PET-MAD-S 1.6 (machine-learned potential) run on In2Al5As6Sb [R3m], +0.75% axial strain in the [1-100] direction finished: volume = 25 Å³/atom
r2SCAN+D3(BJ) run on C4Cl3CoO4Ge [R3], at a pressure of 0.5 GPa finished: volume = 18 Å³/atom
r2SCAN+rVV10 run on CaSrSTe [R3m] finished: volume = 29 Å³/atom
rev-vdW-DF2 run on ScSb3Se6 [R-3m] finished: volume = 27 Å³/atom
r2SCAN run on V7Cu [I4/mmm] finished: volume = 13 Å³/atom
MACE-MPA-0 (machine-learned potential) run on CsGa5S8 [C2/m] (remark: doubtful: it relaxed to a cell whose proportions differ from the given one's by over 8%) finished: volume = 26 Å³/atom
r2SCAN run on AuCoO2 [P63/mmc] finished: volume = 11 Å³/atom
PET-OMat-S (machine-learned potential) run on BaIn [I4/mmm] finished: volume = 38 Å³/atom
PBEsol run on ramsdellite titanium dioxide finished: volume = 11 Å³/atom; vs experiment: volume 11.43 Å³/atom (diffraction)
PET-MAD-S 1.6 (machine-learned potential) run on Y5Ti3N8 [R-3m] finished: volume = 13 Å³/atom
PET-OMat-S (machine-learned potential) run on NbCoNi2Si5 [Imm2] finished: volume = 14 Å³/atom
PBEsol run on Hf8NiAg3 [P4/mmm] finished: volume = 19 Å³/atom